[rigid-ion Morse (force field)] Li4TiO4 in Cmcm: volume = 10.1 Å³/atom
[DFT-PBE] ordered Hf0.5Zr0.25Ti0.25N in Cm, under biaxial strain of +3% in the (010) plane, other dimensions fixed: density of states within about 0.2 eV of the Fermi level = 0.379 states/eV per atom, energy relative to the unstrained cell = 35.77 meV/atom, mean in-plane stress, positive in tension = 15.76 GPa
[DFT-PBEsol] Zn3CS in P3m1: density of states within about 0.2 eV of the Fermi level = 0.075 states/eV per atom
[DFT (LDA)] ordered MoSTe0.5Se0.5 in P3m1, under uniaxial strain of +1% in the [11-20] direction: calculated band gap = 0.17 eV
[PBEsol+D3(BJ)] ordered CsZnCl1.5Br1.5 in P-6m2: volume = 27.3 Å³/atom
[PET-OMat-S (machine-learned potential)] rock-salt ScAs in Fm-3m (remark: without LO-TO splitting): highest zone-center phonon = 218 cm-1
[MACE-MPA-0 (machine-learned potential)] Ni3Ag3Sn2 in P4mm: shear modulus (Hill average) = 28.50 GPa, Young's modulus (Hill average) = 77.21 GPa, elastic constant C11 = 129.6 GPa, elastic constant C12 = 71.59 GPa, elastic constant C13 = 73.65 GPa, elastic constant C33 = 103.7 GPa
[rev-vdW-DF2] NiTiCl6 in R3: largest spin moment on one atom = 1.388 μB
[DFT-PBEsol] BiScO3 in R3c, under biaxial strain of -1% in the (0001) plane: calculated smallest direct gap = 3.137 eV
[DFT-r2SCAN] ZrO2 in P42/nmc: density = 6.032 g/cm³, mean distance to the nearest neighbour = 2.077 Å, lattice constant a = 3.603 Å, lattice constant c = 5.226 Å, shortest distance from Zr to another atom = 2.077 Å [observed: density 6.1 g/cm³ (tetragonal, theoretical density), a = 5.11 Å (tetragonal, face-centred fluorite-type cell)]
[DFT-PBE] CdIn2SnO6 in P-6m2, in the unit cell of ZnIn2SnO6: density of states within about 0.2 eV of the Fermi level = 0.091 states/eV per atom
[LAK] purple plague (AuAl2), under uniaxial strain of -1% in the [111] direction: volume = 18.3 Å³/atom [observed: unstrained AuAl2 (Fm-3m): volume 18.00 Å³/atom (diffraction)]
[DFT-PBE] Ho3Fe4Ga2Si2 in Immm: volume = 16.9 Å³/atom
[DFT-PBEsol] ordered Sn0.25Si0.75O2 in C2/m, under biaxial strain of +1% in the (010) plane: energy relative to the unstrained cell = 2.176 meV/atom, mean in-plane stress, positive in tension = 4.244 GPa
[PET-OMAD-S (machine-learned potential)] ZrVSi2 in Pmc21: volume = 15.2 Å³/atom
[WC] hexagonal TiB2: formation energy = -1.10 eV/atom [observed: formation enthalpy -305 kJ/mol (hexagonal)]
[DFT-PBEsol] InBSb2 in P3m1: density of states within about 0.2 eV of the Fermi level = 0.245 states/eV per atom, mean Fermi velocity = 5.111 10⁵ m/s
[rev-vdW-DF2] CoNiI4 in C2/m, under biaxial strain of +3% in the (100) plane: longest distance from Co to its first shell of neighbours = 2.714 Å, strain normal to the (100) plane = -1.689 %
[DFT-r2SCAN] ordered K0.5Li0.5NbO3 in R3: calculated smallest direct gap = 3.062 eV
[HSE06@PBE] Al5InTe3Se3, sheet: calculated band gap = 2.40 eV
[HSEsol] Pb2O3 in P21/c, under uniaxial strain of +3.6% in the [100] direction: calculated band gap = 1.89 eV
[DFT (LDA)] TiSi in Cmmm, pressure: 5 GPa: lowest optical phonon at the zone centre (negative if imaginary) = 158.1 cm⁻¹
[PET-MAD-S 1.6 (machine-learned potential)] InGaAsBi in Pmm2 (remark: without LO-TO splitting): highest zone-center phonon = 216 cm-1
[DFT-PBEsol] Mg5CdO6 in Cm: calculated smallest direct gap = 2.273 eV